Computed values

L12 Fe3Pt
functional: PBE0
net magnetization: 2.4 μ_B/atom
observed: saturation moment per atom 2.15 μB